At the DFT (LDA) level, ZB AsGa (at 8 gigapascals) shows an average volume per atom of 20.5 Å³/atom. In experiments on AsGa (F-43m) at ambient pressure, the volume is 22.59 Å³/atom (diffraction).
At the DFT-PBEsol level, rutile O$_2$Sn (space group No. 136) (uniaxial [001] strain of +0.5%) shows an average volume per atom of 12.2 Å³/atom. Experiment gives unstrained O2Sn (P42/mnm) a volume of 11.91 Å³/atom (diffraction).
According to MEAM (force field), cubic CNb (biaxially strained by -1.6% in the (001) plane) has an average volume per atom of 11.6 Å³/atom. In experiments on unstrained CNb (Fm-3m), the volume is 11.16 Å³/atom (diffraction).
At the MACE-MPA-0 (machine-learned potential) level, Ge$_3$Si (space group No. 115) (biaxially strained by +1.5% in the (001) plane) shows an average volume per atom of 22.8 Å³/atom.
According to Stillinger-Weber (force field), CdSe$_4$Zn$_3$ (space group No. 8) has an average volume per atom of 23.9 Å³/atom.
At the DFT (LDA) level, C15 Mo$_2$Zr (space group No. 227) (at 2.5 gigapascals) shows an average volume per atom of 17.3 Å³/atom. Experiment gives Mo2Zr (Fd-3m) at ambient pressure a volume of 17.92 Å³/atom (diffraction).
At the PBE+rVV10L level, B2 RuTi (biaxially strained by -0.5% in the (001) plane) shows an average volume per atom of 14.4 Å³/atom. Measurements on unstrained RuTi (Pm-3m) find a volume of 14.42 Å³/atom (diffraction).
At the DFT (r2SCAN) level, antifluorite Rb2Se (space group Fm-3m) (+0.75% biaxial strain in the (001) plane) shows an average volume per atom of 43.9 Å³/atom. In experiments on unstrained Rb2Se (Fm-3m), the volume is 42.97 Å³/atom (diffraction).
At the DFT-PBEsol level, GaN$_2$Sc (space group No. 166) shows an average volume per atom of 10.3 Å³/atom.
At the DFT-PBE level, CuO$_2$Rh (space group No. 166) shows an average volume per atom of 10.5 Å³/atom. In the lab, it shows a volume of 11.71 Å³/atom (diffraction).
At the DFT-PBE level, AlB2-type YB2 (space group P6/mmm) shows an average volume per atom of 12.1 Å³/atom. Experiment gives it a volume of 12.12 Å³/atom (diffraction).
According to DFT-PBE, rock-salt LaP (space group Fm-3m) has an average volume per atom of 27.7 Å³/atom. As measured, LaP (Fm-3m) has a volume of 27.34 Å³/atom (diffraction).